Computed values

alpha-MgSO₄ (pH: 7) was studied in a Pourbaix diagram (r²SCAN, with tabulated energies of ions and oxides), where its ΔG_pbx (pH 7, 1.23 V) equals 0.17 eV atom⁻¹, its proportion of atoms other than O and H forming aqueous or gaseous species at 1.23 V and pH 7 equals 100 % and its volume of oxygen-bearing solid decomposition products relative to the original volume at 1.23 V and pH 7 equals 0.0. Within a Pourbaix diagram (r²SCAN, with tabulated energies of ions and oxides), Ni₇PtSi₈ (P-1) (pH: 7) is found to have a ΔG_pbx (pH 7, 1.23 V) of 5.15 eV atom⁻¹, a proportion of atoms other than O and H forming aqueous or gaseous species at 1.23 V and pH 7 of 88 % and a volume of oxygen-bearing solid decomposition products relative to the original volume at 1.23 V and pH 7 of 0.3. Within a Pourbaix diagram (r²SCAN, with tabulated energies of ions and oxides), Tb₃Pt₂Si₃ (Cmcm) (pH: 7) is found to have a ΔG_pbx (pH 7, 1.23 V) of 6.13 eV atom⁻¹, a proportion of atoms other than O and H forming aqueous or gaseous species at 1.23 V and pH 7 of 50 % and a volume of oxygen-bearing solid decomposition products relative to the original volume at 1.23 V and pH 7 of 0.8. Within a Pourbaix diagram (r²SCAN, with tabulated energies of ions and oxides), Y₂AsO (Pmmn) (pH: 7) is found to have a ΔG_pbx (pH 7, 1.23 V) of 3.92 eV atom⁻¹, a proportion of atoms other than O and H forming aqueous or gaseous species at 1.23 V and pH 7 of 33 % and a volume of oxygen-bearing solid decomposition products relative to the original volume at 1.23 V and pH 7 of 0.9. Sr₃CaO₄ (Pm-3m) (pH: 7) was studied in a Pourbaix diagram (r²SCAN, with tabulated energies of ions and oxides), where its ΔG_pbx (pH 7, 1.23 V) equals 0.97 eV atom⁻¹, its proportion of atoms other than O and H forming aqueous or gaseous species at 1.23 V and pH 7 equals 100 % and its volume of oxygen-bearing solid decomposition products relative to the original volume at 1.23 V and pH 7 equals 0.0. Within a Pourbaix diagram (r²SCAN, with tabulated energies of ions and oxides), hexagonal La₂O₃ (P-3m1) (pH: 7) is found to have a ΔG_pbx (pH 7, 1.23 V) of 0.43 eV atom⁻¹, a proportion of atoms other than O and H forming aqueous or gaseous species at 1.23 V and pH 7 of 100 % and a volume of oxygen-bearing solid decomposition products relative to the original volume at 1.23 V and pH 7 of 0.0. Within a Pourbaix diagram (r²SCAN, with tabulated energies of ions and oxides), Ba3Mn2O8 (R-3m) (pH: 7) is found to have a ΔG_pbx (pH 7, 1.23 V) of 0.22 eV atom⁻¹, a proportion of atoms other than O and H forming aqueous or gaseous species at 1.23 V and pH 7 of 55 % and a volume of oxygen-bearing solid decomposition products relative to the original volume at 1.23 V and pH 7 of 0.3. MgZr(SO4)3 (R-3) (pH: 7) was studied in a Pourbaix diagram (r²SCAN+rVV10, with tabulated energies of ions and oxides), where its ΔG_pbx (pH 7, 1.23 V) equals 0.21 eV atom⁻¹, its proportion of atoms other than O and H forming aqueous or gaseous species at 1.23 V and pH 7 equals 80 % and its volume of oxygen-bearing solid decomposition products relative to the original volume at 1.23 V and pH 7 equals 0.1. Within a Pourbaix diagram (r²SCAN, with tabulated energies of ions and oxides), Gd₄Te₇ (P2) (pH: 7) is found to have a ΔG_pbx (pH 7, 1.23 V) of 4.44 eV atom⁻¹, a proportion of atoms other than O and H forming aqueous or gaseous species at 1.23 V and pH 7 of 46 % and a volume of oxygen-bearing solid decomposition products relative to the original volume at 1.23 V and pH 7 of 0.7. GeAsTe₂ (P4/mmm) (pH: 7) was studied in a Pourbaix diagram (r²SCAN+rVV10, with tabulated energies of ions and oxides), where its ΔG_pbx (pH 7, 1.23 V) equals 4.45 eV atom⁻¹, its proportion of atoms other than O and H forming aqueous or gaseous species at 1.23 V and pH 7 equals 100 % and its volume of oxygen-bearing solid decomposition products relative to the original volume at 1.23 V and pH 7 equals 0.0. Within a Pourbaix diagram (r²SCAN, with tabulated energies of ions and oxides), wurtzite MgTe (pH: 7) is found to have a ΔG_pbx (pH 7, 1.23 V) of 4.05 eV atom⁻¹, a proportion of atoms other than O and H forming aqueous or gaseous species at 1.23 V and pH 7 of 100 % and a volume of oxygen-bearing solid decomposition products relative to the original volume at 1.23 V and pH 7 of 0.0. Within a Pourbaix diagram (r²SCAN+rVV10, with tabulated energies of ions and oxides), Na₂Ti₂Sb₂O (I4/mmm) (pH: 7) is found to have a ΔG_pbx (pH 7, 1.23 V) of 3.91 eV atom⁻¹, a proportion of atoms other than O and H forming aqueous or gaseous species at 1.23 V and pH 7 of 67 % and a volume of oxygen-bearing solid decomposition products relative to the original volume at 1.23 V and pH 7 of 0.4. kesterite Ag₂ZnGeS₄ (pH: 7) was studied in a Pourbaix diagram (r²SCAN, with tabulated energies of ions and oxides), where its ΔG_pbx (pH 7, 1.23 V) equals 3.90 eV atom⁻¹, its proportion of atoms other than O and H forming aqueous or gaseous species at 1.23 V and pH 7 equals 100 % and its volume of oxygen-bearing solid decomposition products relative to the original volume at 1.23 V and pH 7 equals 0.0. La₃GaO₆ (Cmc2₁) (pH: 7) was studied in a Pourbaix diagram (r²SCAN, with tabulated energies of ions and oxides), where its ΔG_pbx (pH 7, 1.23 V) equals 0.26 eV atom⁻¹, its proportion of atoms other than O and H forming aqueous or gaseous species at 1.23 V and pH 7 equals 75 % and its volume of oxygen-bearing solid decomposition products relative to the original volume at 1.23 V and pH 7 equals 0.2. Within a Pourbaix diagram (r²SCAN, with tabulated energies of ions and oxides), rock-salt HfC (Fm-3m) (pH: 7) is found to have a ΔG_pbx (pH 7, 1.23 V) of 6.74 eV atom⁻¹, a proportion of atoms other than O and H forming aqueous or gaseous species at 1.23 V and pH 7 of 50 % and a volume of oxygen-bearing solid decomposition products relative to the original volume at 1.23 V and pH 7 of 1.4. Within a Pourbaix diagram (r²SCAN, with tabulated energies of ions and oxides), Zn₁₆Ti₇SnO₃₂ (C2/m) (pH: 7) is found to have a ΔG_pbx (pH 7, 1.23 V) of 0.07 eV atom⁻¹, a proportion of atoms other than O and H forming aqueous or gaseous species at 1.23 V and pH 7 of 67 % and a volume of oxygen-bearing solid decomposition products relative to the original volume at 1.23 V and pH 7 of 0.4.